Task: estimate the optB88-vdW result for Cl substituting for Te in HfTe2 [P-3m1] (1 in 18) (remark: doubtful: it includes the strain energy of another functional's geometry).
Answer: substitution energy E$_{sub}$ -1.3 eV

Q: What does PBE give for a S-for-N substitution (S$_{N}$) (site 1 of 8) in ordered Ge$_{0.5}$Si$_{2.5}$N$_{4}$ [Pm] (1-in-24 replacement) (remark: doubtful: it includes the strain energy of another functional's geometry)?
A: The substitution energy E$_{sub}$ is 5.4 eV.

Q: What does PBE give for the ordered W$_{0.6}$Mo$_{0.4}$Si$_{2}$ (010) surface [Fmmm] (7.9-Å-thick slab)?
A: The average nearest-neighbour interatomic distance is 2.547 Å, the z$_{max}$ − z$_{min}$ of the slab's atomic positions is 6.362 Å and the closest atom–atom distance is 2.531 Å.

Task: estimate the vdW-DF-C09 result for a neutral Mo antisite on the Se site (Mo$_{Se}$) in MoTaS$_{3}$Se [P3m1] (24-atom host supercell, chemical potentials taken from the elemental phases) (remark: doubtful: it includes the strain energy of another functional's geometry).
Answer: E$_{f}$ 4.1 eV

Task: estimate the PBEsol result for MoNb$_{2}$TiN$_{4}$ [Pmm2].
Answer: a-axis length 2.916 Å, unit cell dimension b 5.419 Å and length of lattice vector c 5.046 Å

Task: estimate the PBE result for the IrTiSi$_{2}$ (100) surface [Pmn2$_{1}$] (3.9-Å-thick slab) (remark: doubtful: it includes the strain energy of another functional's geometry).
Answer: specific surface energy 1.6 J m⁻²

Q: What does PBE give for the (11-20) surface of BeZnSTe [R3m] (3.9 Å film)?
A: The valence band maximum below the vacuum level is 6.0 eV.

Task: estimate the PET-MAD-S 1.6 (machine-learned potential) result for a neutral Au antisite on the Cd site (Au$_{Cd}$) in Sn$_{2}$CdAu [P$\bar{3}$m1] (36-atom host supercell, chemical potentials taken from the elemental phases).
Answer: E$_{f}$ 0.0 eV

Task: estimate the LDA result for ordered Sc$_{0.6}$In$_{0.2}$Al$_{0.2}$N [I4mm] (remark: without LO-TO splitting).
Answer: top zone-centre optical mode 786 cm-1

Q: What does PBEsol give for the ordered Ge$_{0.75}$Sn$_{0.25}$ (110) surface [C2/m] (film thickness: 8.0 Å, termination: H)?
A: The valence band maximum below the vacuum level is 4.7 eV.

As measured, Al2SiO5 (P-1) has a = 7.126, b = 7.852, c = 5.572 Å (single crystal, single-crystal X-ray diffraction, on the paper's own axes).
Q: What does r2SCAN give for kyanite (Al2SiO5) [P-1]?
A: The a-axis length is 5.568 Å, the unit cell dimension b is 7.123 Å and the length of lattice vector c is 7.850 Å.

Q: What does WC give for an As-for-Si substitution (As$_{Si}$) (site 3 of 3) in CSi$_{7}$ [R3] (1-in-28 replacement) (remark: doubtful: it includes the strain energy of another functional's geometry)?
A: The substitution energy E$_{sub}$ is 0.4 eV.

Task: estimate the LDA result for Sn4Ge10SiC [Pm] (remark: doubtful: it includes the strain energy of another functional's geometry).
Answer: ΔH$_{f}$ 0.2 eV per atom

Task: estimate the r2SCAN+rVV10 result for a neutral vacant Sb site (Va$_{Sb}$) (site 2 of 4) in AlIn$_{5}$Sb$_{6}$ [Pmm2] (24-atom supercell) (remark: doubtful).
Answer: total spin moment per cell 0.444 Bohr magnetons and largest local spin magnetic moment μ$_{spin}$ 0.056 Bohr magnetons

Task: estimate the r2SCAN+rVV10 result for ordered MoSSe$_{0.5}$Te$_{0.5}$ [P3m1].
Answer: a-axis length 3.297 Å and length of lattice vector c 26.02 Å

Q: What does RPBE give for a free-standing 2D crystal of ordered Sn$_{0.5}$Ge$_{0.5}$Te$_{0.75}$Se$_{0.25}$ (remark: doubtful: it includes the strain energy of another functional's geometry)?
A: The enthalpy of mixing from the two-dimensional end members SnGeSe$_{2}$ and SnGeTe$_{2}$ of the same structure type is 8.594 meV atom⁻¹.

Task: estimate the PET-OMat-S (machine-learned potential) result for Sn$_{4}$PdNi$_{3}$Zr$_{4}$ [P$\bar{4}$3m].
Answer: ΔH$_{f}$ -0.7 eV per atom

Task: estimate the optB88-vdW result for TiCrO4 [Cmmm].
Answer: magnetization M 0.3 μ_B/atom

Q: What does PET-MAD-S 1.6 (machine-learned potential) give for Ba4CdSnAs4 [Cm]?
A: The atomic volume is 33 Å³/atom.

Task: estimate the PBEsol result for Au3Ga3Sb2 [Pmm2] (remark: doubtful: it includes the strain energy of another functional's geometry).
Answer: ΔH$_{f}$ 0.0 eV per atom

Q: What does PET-OMAD-S (machine-learned potential) give for ordered W$_{0.5}$Mo$_{0.5}$GeSi [Cmmm] (remark: without LO-TO splitting)?
A: The top zone-centre optical mode is 375 cm-1.

Q: What does PBE+D3(BJ) give for a neutral vacant Ga site (Va$_{Ga}$) (site 4 of 4) in ordered GaSe$_{0.5}$S$_{0.5}$ [P$\bar{3}$m1] (48-atom supercell) (remark: doubtful)?
A: The total spin moment per cell is 0.110 Bohr magnetons and the largest local spin magnetic moment μ$_{spin}$ is 0.005 Bohr magnetons.

Q: What does PBE give for CaN2 [I4/mmm]?
A: The D(E) averaged from about 0.4 eV below to about 0.4 eV above E$_{F}$ is 0.449 states/eV per atom.

Q: What does PBEsol give for Al$_{2}$YN$_{3}$ [P2$_{1}$/m]?
A: The atomic volume is 11 Å³/atom.

Task: estimate the r2SCAN result for OsSbS [P21/c] (remark: doubtful: it includes the strain energy of another functional's geometry).
Answer: ΔH$_{f}$ -0.3 eV per atom

In experiments on SiO2 (amorphous), the ionisation energy is 9.4 eV.
Q: What does PBEsol give for the rutile-type SiO$_{2}$ (110) surface (5.9-Å-thick slab)?
A: The valence band maximum below the vacuum level is 8.1 eV.

When MgSiN2 (Pna21) is measured, the smallest direct gap is 6.35 eV (film, optical transmittance).
Q: What does HSE06@PBE give for the (010) surface of orthorhombic MgSiN2 [Pna21] (16.2 Å film)?
A: The computed smallest valence-to-conduction band gap at the same k-point is 4.508 eV.

Q: What does r2SCAN give for NiLaMg$_{2}$ [Cmcm]?
A: The computed VBM–CBM gap is 0.0 eV.

Q: What does PET-OMat-S (machine-learned potential) give for ordered Hf$_{0.4}$Zr$_{0.2}$Ti$_{0.4}$N [R$\bar{3}$m]?
A: The Voigt–Reuss–Hill shear modulus is 143.2 GPa, the Hill Young's modulus E$_{H}$ is 360.6 GPa, the elastic stiffness c11 is 424.4 GPa, the elastic stiffness c12 is 143.1 GPa, the elastic stiffness c13 is 173.2 GPa and the elastic stiffness c33 is 413.2 GPa.

Q: What does r2SCAN give for a neutral K vacancy in K2GeAs2 [Ibam] (30-atom cell, from the pure elements)?
A: The E$_{f}$ is 2.2 eV.

Task: estimate the PBE result for a neutral Li vacancy (site 1 of 2) in Li2CuS2 [P-4m2] (under -1.5% of biaxial strain in the (001) plane (on the ordered crystal's own axes), 30-atom cell).
Answer: D(E) averaged from about 0.4 eV below to about 0.4 eV above E$_{F}$ 0.560 states/eV per atom

Task: estimate the PBE result for HfGeO$_{4}$ [Cmmm] (remark: doubtful).
Answer: a-axis length 6.564 Å